DFT results

1. orthorhombic HfGeO4 [Cmmm]: PET-OMat-S (machine-learned potential) atomic volume 11 Å^3/atom [measured: HfGeO4 (I41/a): volume 10.34 Å³/atom (diffraction)]
2. trigonal AlGa2As3 [P3m1]: PET-OMat-S (machine-learned potential) atomic volume 24 Å^3/atom
3. trigonal Zn3SnO4 [P3m1]: DFT-PBEsol atomic volume 13 Å^3/atom
4. c-Si: DFT (r2SCAN) atomic volume 20 Å^3/atom [measured: volume 20.02 Å³/atom (298 K, diffraction)]
5. rhombohedral AlInS3 [R32]: DFT-PBE atomic volume 20 Å^3/atom
6. cubic CuLi3 [Pm-3m]: DFT-PBE atomic volume 15 Å^3/atom
7. cubic SnNb3: DFT-PBE atomic volume 19 Å^3/atom [measured: volume 18.64 Å³/atom (diffraction)]
8. rhombohedral AlBN2 [R3m]: DFT-PBEsol atomic volume 8 Å^3/atom